First-principles data

| formula | space group | system | method | remark | result | lab value |
|---|---|---|---|---|---|---|
| YCuBC | P4/nmm | Co atom occupying a Cu lattice site (CoCu), 1 in 8 | optB88-vdW | - | density of states N(E) averaged over approximately E_F ± 0.4 eV 0.312 states/eV per atom | - |
| epsilon-FeSi | P2₁3 | Li atom occupying a Si lattice site (LiSi), 1 in 16 | DFT (PBEsol) | doubtful | substitution energy 2.1 eV | - |
| Pb₃TeO₄I₂ | C2 | neutral I on the Pb site (IPb) (site 2 of 3), 30-atom cell, from the pure elements | r²SCAN+rVV10 | - | defect formation enthalpy ΔH_f 3.9 eV | - |
| ordered In₀.₂₅Al₀.₇₅P₀.₂₅Sb₀.₇₅ | Pmm2 | neutral Sb vacancy (VSb) (site 3 of 3), 32-atom cell | hybrid DFT (HSE06) | doubtful | total magnetic moment per cell 0.500 μB; maximum local spin moment 0.044 μB | - |
| Hf4VN4 | I4/m | (100) surface, 13.8 Å film | hybrid DFT (HSE06) | doubtful: it includes the strain energy of another functional's geometry | specific surface energy 2.0 J/m^2 | - |
| Ca₃PdCu | - | thin (010)-oriented layer, about 8 Å thick (on the ordered crystal's own axes), with La for the outermost Ca | DFT (PBEsol) | - | average distance from each atom to its closest neighbor 2.764 Å; thickness d from the bottommost to the topmost atom 7.066 Å; distance from a substituted site to the nearest host atom in the film 2.702 Å | - |
| Ti₅Ru₄Rh(110) slab | P4/mmm | 4.3 Å film | HSE12 | - | theoretical electronic band gap 0.0 eV | - |
| Li2CrF6 | P42/mnm | - | DFT (PBEsol) | - | lattice parameter along the a axis 4.582 Å; lattice constant c 8.843 Å | - |
| NaPt3O4 | Pm-3n | C substituting for O, 1 in 16 | MACE-MPA-0 (machine-learned potential) | - | substitution energy 2.3 eV | - |
| Ba₅ZnIn₂ | - | thin (010)-oriented layer, about 7 Å thick (on the ordered crystal's own axes), with Sr for the outermost Ba | optB88-vdW | - | density of states N(E) averaged over approximately E_F ± 0.2 eV 0.775 states/eV per atom | - |
| TaTe₂ | - | atomically thin sheet | DFT (PBEsol) | - | work function 4.9 eV | - |
| LaCuIn(101̄0) slab | P6̄2m | 12.9 Å film | r²SCAN+SOC | - | work function 2.8 eV | - |
| Co₂Pd₃Ni₄(001) slab | C2/m | 11.0 Å film | DFT (PBEsol) | - | net spin moment 0.9 μ_B/atom | - |
| Ti₂TeSe₆ | - | Po atom occupying a Te lattice site (PoTe) in a sheet, 1 in 5 | DFT (PBEsol) | - | electron affinity χ 5.2 eV | - |
| PdSi₂P₃ | Imm2 | As atom occupying a P lattice site (AsP) (next to 2 Pd and 2 Si), 1 in 15 | DFT (PBEsol) | - | density of states N(E) averaged over approximately E_F ± 0.4 eV 0.153 states/eV per atom | - |
| Ca₅Mg₄Y(101) slab | P4/mmm | 15.2 Å film | DFT (r2SCAN) | - | specific surface energy 0.7 J/m^2 | - |
| Ba6NiCu | P-31c | (11-20) surface, 7.6 Å film | SG4 | - | work function 2.2 eV | - |
| Ta4B3Sn | P63/mmc | neutral B vacancy (site 1 of 2), 48-atom cell | DFT (r2SCAN) | - | mean radial shift ⟨Δr⟩ of the defect's first neighbours (negative if inward) 0.076 Å; largest displacement magnitude among host-lattice atoms 0.076 Å | - |
| CaPd2P2 | P2/m | - | hybrid DFT (HSE06) | - | density of states N(E) averaged over approximately E_F ± 0.4 eV 0.255 states/eV per atom | - |
| BaGa | I4/mmm | - | DFT (r2SCAN) | - | density of states N(E) averaged over approximately E_F ± 0.4 eV 0.703 states/eV per atom | - |
| chalcopyrite AgAlS₂ | I4̄2d | Pt atom occupying an Ag lattice site (PtAg), 1 in 8 | DFT (r2SCAN) | - | theoretical largest energy gap near the Fermi level 0.779 eV; theoretical gap between the highest occupied and lowest unoccupied levels 0.604 eV | undoped AgAlS2 (I-42d): band gap 3.13 eV (single crystal, room-temperature gap) |
| Pd₈Ge | I4/mmm | - | HSE12s | - | density of states N(E) averaged over approximately E_F ± 0.4 eV 0.779 states/eV per atom | - |
| U2N2Te | I4/mmm | (101) surface, 11.0 Å film | PBEsol+SOC | - | net spin moment 0.7 μ_B/atom | - |
| Ta3Zr3GaBi2 | P-62m | - | DFT (LDA) | doubtful: the cell's symmetry or starting geometry may have kept it from a lower structure | V/N 20 Å^3/atom | - |
| Ag₂CuSbSe₄(100) slab | I4̄2m | 8.6 Å film | DFT (r2SCAN) | - | specific surface energy 0.5 J/m^2 | - |
| AuAsO₄(100) slab | I4̄ | 12.1 Å film | r²SCAN+D3(BJ) | - | electron affinity χ 6.2 eV | - |
| Ir₂Sn₃(010) slab | C2/c | 12.0 Å film | r²SCAN+rVV10 | - | density of states N(E) averaged over approximately E_F ± 0.2 eV 0.346 states/eV per atom | - |
| Sc₂InS | R3̄m | - | MACE-MPA-0 (machine-learned potential) | - | Voigt–Reuss–Hill shear modulus 42.49 GPa; Young's modulus (Voigt–Reuss–Hill average) 107.5 GPa; single-crystal elastic constant C11 127.0 GPa; single-crystal elastic constant C12 42.13 GPa; single-crystal elastic constant C13 52.75 GPa; single-crystal elastic constant C33 137.8 GPa | - |
| wurtzite-stannite Cu₂HgSiS₄ | - | Ge atom occupying a Hg lattice site (GeHg), 1 in 4 | hybrid DFT (HSE06) | - | substitution energy 0.7 eV | - |
| WN | Pm3̄m | neutral W vacancy (VW), 48-atom cell, N-rich | DFT (PBEsol) | - | defect formation enthalpy ΔH_f 3.5 eV | - |
| Pd₆AuZn | P4/mmm | neutral Pd on the Au site (PdAu), 32-atom cell | DFT (PBEsol) | - | density of states N(E) averaged over approximately E_F ± 0.4 eV 0.996 states/eV per atom | - |
| CaVGe₃ | P6₃/mmc | - | r²SCAN+D3(BJ)-ATM | - | V/N 18 Å^3/atom | - |